Computed values

TiPtS2Se2 (Pm) by r2SCAN+D3(BJ) → V/N 20.4 Å^3/atom
ordered Mg$_{0.5}$Cd$_{0.5}$Ge$_{0.5}$Si$_{0.5}$O$_{3}$ (R3), (0001) plane strained biaxially by -1.5% by PET-MAD-S 1.6 (machine-learned potential) → V/N 9.8 Å^3/atom
BaSrHf2O6 (Imm2), at 5 GPa by r2SCAN → longest Ba bond length in the first coordination shell 3.167 Å, relative volume change -2.813 %
CoCu$_{2}$Ni (P4mm), (001) plane strained biaxially by -2.4% by LDA → V/N 10.3 Å^3/atom
bcc titanium, at p = 2 GPa by EAM (force field) → isotropic shear modulus μ (Hill approximation) 31.84 GPa, Hill Young's modulus E$_{H}$ 87.76 GPa, elastic stiffness constant C$_{11}$ 127.2 GPa, elastic stiffness constant C$_{12}$ 116.7 GPa, elastic stiffness constant C$_{44}$ 82.55 GPa, VRH Poisson's ratio 0.378 [observed: Ti (P63/mmc) at ambient pressure: Young's modulus 115.7 GPa (293 K), Poisson's ratio 0.32 (298 K); Ti (β (bcc), Im-3m) at ambient pressure: shear modulus 15.3 GPa (1273 K, average computed from measured single-crystal constants)]
Cu$_{3}$Sn (Pmmn), (001) plane strained biaxially by +1.6% by PBE → V/N 14.8 Å^3/atom [observed: unstrained Cu3Sn (Pmmn): volume 14.05 Å³/atom (diffraction)]
CaCo$_{2}$Ge$_{2}$ (I4/mmm) by LDA → V/N 15.3 Å^3/atom
ordered Ge$_{0.5}$Si$_{2.5}$N$_{4}$ (I$\bar{4}$), (110) plane strained biaxially by -2% by SevenNet-l3i5+D3(BJ) (machine-learned potential) → V/N 9.6 Å^3/atom
Br$_{3}$ClMgNi, freestanding sheet by PBEsol → valence band maximum below the vacuum level 6.16 eV
ordered Cd$_{0.5}$Zn$_{0.5}$S (P3m1) by PBE → wavenumber of the lowest-lying optical phonon at the Brillouin zone centre (negative if imaginary) 53.13 cm-1, one-third of the trace of the high-frequency dielectric tensor 6.034
vacancy-ordered double perovskite rubidium hexachlorostannate, +1.5% axial strain in the [110] direction by MACE-MPA-0 (machine-learned potential) → V/N 31.8 Å^3/atom [observed: unstrained Rb2SnCl6 (Fm-3m): volume 28.94 Å³/atom (diffraction)]
AlBN$_{2}$ (Pmm2) by r2SCAN → computed E$_{g}$ (direct) 3.355 eV
F$_{2}$OSn$_{2}$ (C2/m), (001) in-plane biaxial strain of +1%, no out-of-plane cell relaxation by rev-vdW-DF2 → mean nearest-neighbor separation 2.135 Å, minimum distance from O to its nearest neighbors 2.081 Å, longest O bond length in the first coordination shell 2.127 Å
AlMo (Cmmm), +3% axial strain in the [100] direction by r2SCAN (remark: without LO-TO splitting) → highest phonon wavenumber at q = 0 (without LO–TO splitting) 361 cm-1
NbO$_{8}$TiV$_{2}$ (Cmm2) by SevenNet-0 (machine-learned potential) → wavenumber of the lowest-lying optical phonon at the Brillouin zone centre (negative if imaginary) -97.24 cm-1
VRu2NiSi4 (Pm) by r2SCAN (remark: doubtful: the average over energy may be far from the value at the Fermi level itself, and can even change the other way) → electronic density of states near the Fermi level (within about 0.2 eV) 0.600 states/eV per atom
wurtzite SiGe (P63mc), -1.5% uniaxial strain along [11-20] by Tersoff (force field) → elastic strain energy 2.171 meV/atom, stress along the uniaxial loading direction (positive for tension) -2.164 GPa
MoN$_{2}$V (R$\bar{3}$m) by PET-OMAD-S (machine-learned potential) → V/N 9.2 Å^3/atom
Ga$_{2}$N$_{5}$Sc$_{2}$Y (Imm2) by r2SCAN+D3(BJ) → V/N 11.3 Å^3/atom
NbW3Mo2 (Amm2), +2.25% uniaxial strain along [010], other dimensions held by PBEsol → computed E$_{gap}$ 0.00 eV
Cl$_{5}$IK$_{6}$ (Cmmm) by PET-OMAD-S (machine-learned potential) → isotropic shear modulus μ (Hill approximation) 8.67 GPa, Hill Young's modulus E$_{H}$ 22.29 GPa
yttrium niobate (YNbO$_{4}$) (P$\bar{4}$m2) by vdW-DF → harmonic average of the effective mass of holes over crystal directions 1.423 m_0
B2 IrLu (Pm$\bar{3}$m), (001) plane strained biaxially by +1% by PET-OMat-S (machine-learned potential) → elastic strain energy 2.293 meV/atom, average in-plane stress (tensile positive) 2.074 GPa
Ag$_{2}$BaTe$_{4}$Zr (Cmm2), +3% axial strain in the [100] direction by PBE → a-axis lattice constant 9.083 Å, unit-cell parameter b 10.60 Å, c lattice constant 5.944 Å, ρ 5.538 g/cm^3, mean nearest-neighbor separation 2.853 Å, minimum distance from Zr to its nearest neighbors 2.732 Å